When InGa3N4 (alloy, P63mc) is measured, the band gap is 2.55 eV (film, 105 nm, 295 K, optical transmission). PBE0@PBE gives InGa3N4 (P3m1) a calculated minimum direct energy gap of 2.274 eV.
PBE0 predicts that 2H-copper aluminum oxide (P63/mmc) (ε_biax = +1.2% in the (0001) plane) has a calculated minimum direct energy gap of 4.803 eV.
HSE06@PBE gives MgZn2S2Se (P3m1) (ε_biax = +3% in the (0001) plane) a calculated minimum direct energy gap of 2.506 eV.
HSE06 hybrid DFT gives orthorhombic zinc silicon nitride (Pna21) (-1% uniaxial strain parallel to [001]) a calculated minimum direct energy gap of 5.247 eV.
DFT (PBEsol) predicts that a nanosheet of Bi2Te2Se (biaxially strained in plane by -0.8%) has a calculated minimum direct energy gap of 1.212 eV.
HSE06@PBE gives SnSi3 (C2/m) a calculated minimum direct energy gap of 1.090 eV.
DFT (PBEsol) gives YScInN3 (P3m1) (ε_biax = -0.8% in the (10-10) plane) a calculated minimum direct energy gap of 1.942 eV.
GFN1-xTB (tight binding) predicts that WMo2S4Se2 (P3m1) (+2.25% uniaxial strain along [1-100]) (remark: doubtful: it relaxed to a cell whose proportions differ from the given one's by over 8%) has a calculated minimum direct energy gap of 0.484 eV.